Calculations on WC-type ZrTe with PBEsol yield a volume of 23 Å³/atom. When ZrTe (P-6m2) is measured, the volume is 23.68 Å³/atom (diffraction). Calculations on Ca$_3$TaN$_3$ (Cmcm) with PBEsol yield a volume of 17 Å³/atom. Calculations on ZnTe (F-43m) with r2SCAN yield a volume of 29 Å³/atom. In experiments on ZnTe (F-43m), the volume is 28.22 Å³/atom (diffraction). Calculations on NaIrS$_2$ (P-3m1) with rev-vdW-DF2 yield a volume of 18 Å³/atom. Calculations on Tl$_3$SO$_4$F (P-43m) with vdW-DF3-opt2 yield a volume of 19 Å³/atom. With PBEsol, we obtain for In$_5$NP$_4$ (Imm2) a volume of 23 Å³/atom. With r2SCAN, we obtain for B$_3$AlPSb$_3$ (R3m) a volume of 19 Å³/atom. With PBEsol, we obtain for MgHgS$_2$ (Pmc2$_1$) a volume of 24 Å³/atom. Calculations on Ba$_2$SeTe (P4/mmm) with HSE06 yield a volume of 40 Å³/atom. Calculations on CaAs2 (Cmcm) with PBEsol yield a volume of 21 Å³/atom. With PET-OMAD-S (machine-learned potential), we obtain for MgP$_4$ (P2$_1$/c) a volume of 19 Å³/atom. When it is measured, the volume is 19.46 Å³/atom (diffraction). Calculations on LaRuSi (P4/nmm) with vdW-DF-cx yield a volume of 21 Å³/atom. When it is measured, the volume is 20.92 Å³/atom (diffraction). Calculations on Ga$_4$AlP$_4$Sb (Imm2) with r2SCAN yield a volume of 22 Å³/atom. With rVV10, we obtain for YHTeSe (Pm) a volume of 27 Å³/atom. With optPBE-vdW, we obtain for Ba2CaSr3F6 (C2/m) a volume of 27 Å³/atom. With PBEsol, we obtain for In$_2$Ga$_2$P$_3$Sb (Cmm2) a volume of 25 Å³/atom.